Calculated properties

Compound, Symmetry, Case, Method, Remark, Result, measured
BaSrCdAs2, P3m1, on the lattice of BaSrZnAs2, PBEsol, -, mean distance to the nearest neighbour 2.868 Å; mean distance from the Cd site to its 3 nearest neighbours 2.586 Å, -
BaH2, P63/mmc, -, r2SCAN, -, energy relative to the Pnma structure 24.27 meV/atom, -
Sb2SeTe2, C2/m, -, r2SCAN, doubtful: the gap is so narrow that the bands may be crossed or inverted, calculated smallest direct gap 0.245 eV, "Sb2SeTe2 (R-3m): band gap = 0.34 eV (296 K, optical transmission)"
ZrMn6Sn6, P6/mmm, -, LDA, -, net moment 1.02 μB per atom, -